Experiment gives Pd (Fm-3m) a Poisson's ratio of 0.39 (polycrystal, 295 K). Experiment gives Pd (fcc, Fm-3m) a longitudinal speed of sound of 4540 m/s (293 K) and a transverse speed of sound of 1900 m/s, or 1.9 km/s. r2SCAN meta-GGA gives dhcp palladium an elastic constant C13 of 143.0 GPa, an elastic constant C33 of 265.9 GPa, an elastic constant C44 of 29.71 GPa, a Poisson's ratio (Hill average) of 0.435, a longitudinal speed of sound in a polycrystal of 4.315 km/s and a transverse speed of sound in a polycrystal of 1.468 km/s.
DFT-LDA gives bromine trifluoride (No. 36) (uniaxial strain ∥ [001]: +3%, transverse dimensions constant) an electron effective mass of 1.48 electron masses.